{"formula": "Al2ScN3", "sg": "Imm2", "xc": "PBEsol", "calculated smallest direct gap [eV]": 2.477}
{"formula": "ZnMg5O6", "sg": "P-4m2", "case": "at 1.5 GPa", "xc": "DD-r2SCANH", "calculated smallest direct gap [eV]": 5.990}
{"formula": "ScRbO2", "sg": "P63/mmc", "case": "at 3 GPa", "xc": "PBEsol", "calculated smallest direct gap [eV]": 3.844}
{"formula": "antipolar orthorhombic zirconia", "experiment": "ZrO2 (monoclinic, P21/c): smallest direct gap 5.3 eV (electron energy loss spectroscopy)", "xc": "BEEF-vdW", "calculated smallest direct gap [eV]": 3.853}
{"formula": "SrBeSbH", "sg": "P3m1", "case": "+1.5% uniaxial strain along [0001]", "xc": "HSE06", "calculated smallest direct gap [eV]": 2.769, "strain energy [meV/atom]": 0.955, "uniaxial stress σ (positive in tension) [GPa]": 1.092}
{"formula": "NiSrSeO6", "sg": "P312", "case": "at 2 GPa", "xc": "HSE06", "calculated smallest direct gap [eV]": 3.155}
{"formula": "YLaCN2O2", "sg": "P3m1", "case": "at 5 GPa", "xc": "PBEsol", "calculated smallest direct gap [eV]": 3.974}
{"formula": "Sr2SCl2", "sg": "P-3m1", "case": "on the lattice of Ca2SCl2", "xc": "HSE06+D3", "calculated smallest direct gap [eV]": 4.868}
{"formula": "KCsBrI", "sg": "R3m", "case": "+1% uniaxial strain along [0001]", "xc": "PBEsol+D3", "calculated smallest direct gap [eV]": 3.969}
{"formula": "BiTiLaO6", "sg": "P312", "xc": "r2SCAN", "calculated smallest direct gap [eV]": 2.416}
{"formula": "ordered ZnS0.5Se0.5", "sg": "P3m1", "case": "+0.5% biaxial strain in the (0001) plane", "xc": "DD-RSH-CAM", "calculated smallest direct gap [eV]": 3.129}
{"formula": "ZnHg2Mg2S5", "sg": "R3m", "xc": "HSE06", "calculated smallest direct gap [eV]": 1.492}
{"formula": "Ga2ScYN4", "sg": "P4mm", "xc": "HSE06", "calculated smallest direct gap [eV]": 1.554}
{"formula": "AlGaIn2P4", "sg": "P3m1", "xc": "M06-SX", "calculated smallest direct gap [eV]": 1.702}
{"formula": "Sn2ZrS2Se4", "sg": "C2/m", "xc": "HISS", "calculated smallest direct gap [eV]": 1.708}
{"formula": "HgZn5Se6", "sg": "P3m1", "xc": "TASK", "calculated smallest direct gap [eV]": 1.567}
{"formula": "Hg3Se2Te", "sg": "C2", "xc": "GW (G₀W₀@HSE06)", "calculated smallest direct gap [eV]": 1.187}
{"formula": "MoBa3O6", "sg": "C2/m", "xc": "r2SCAN", "calculated smallest direct gap [eV]": 2.759}
{"formula": "SeTe2", "sg": "P1", "case": "+1% biaxial strain in the (001) plane, other dimensions held", "xc": "HSE06+D3", "calculated smallest direct gap [eV]": 1.226, "strain energy [meV/atom]": 1.051, "mean biaxial stress (tension positive) [GPa]": 0.562}
{"formula": "HfBaP2O8", "sg": "P-3m1", "case": "+1.5% biaxial strain in the (0001) plane", "xc": "revPBE0", "calculated smallest direct gap [eV]": 6.935}
{"formula": "ordered Sc0.5In0.5N", "sg": "R-3m", "case": "at 10 GPa", "xc": "MVS", "calculated smallest direct gap [eV]": 3.569}
{"formula": "GaBP2", "sg": "P3m1", "case": "+1.6% biaxial strain in the (10-10) plane", "xc": "sX-LDA", "calculated smallest direct gap [eV]": 1.295}
{"formula": "Pb2AgBr5", "sg": "C2/c", "case": "at 1 GPa", "xc": "PBEsol", "calculated smallest direct gap [eV]": 1.744}
{"formula": "SrSnN2", "sg": "I-42d", "xc": "mBJ", "calculated smallest direct gap [eV]": 2.379}
{"formula": "ScIn3GaN5", "sg": "R3m", "case": "-1.5% biaxial strain in the (0001) plane", "xc": "r2SCAN", "calculated smallest direct gap [eV]": 0.793}
{"formula": "Au2AgCsSe2", "sg": "C2/m", "xc": "PBEsol", "calculated smallest direct gap [eV]": 1.801}
{"formula": "HgV2O6", "sg": "Amm2", "xc": "LDA", "calculated smallest direct gap [eV]": 1.061}
{"formula": "TaZrLaO6", "sg": "P-31c", "case": "on the lattice of LaTiTaO6", "xc": "DD-r2SCANH", "calculated smallest direct gap [eV]": 6.980}
{"formula": "InIrO4", "sg": "P21/c", "xc": "HISS", "remark": "doubtful", "calculated smallest direct gap [eV]": 1.319}
{"formula": "pyrite-type SiO2", "sg": "Pa-3", "experiment": "SiO2 (P42/mnm): optical gap 8.75 eV (single crystal, 290 K, optical absorption threshold)", "xc": "HSE06", "calculated smallest direct gap [eV]": 6.643}
{"formula": "NaLiSO4 (lithium sodium sulfate)", "sg": "I-4", "xc": "SCAN0", "calculated smallest direct gap [eV]": 8.870}
{"formula": "ZnSeF", "sg": "C2", "case": "+1.6% biaxial strain in the (001) plane", "xc": "HLE17", "calculated smallest direct gap [eV]": 2.390}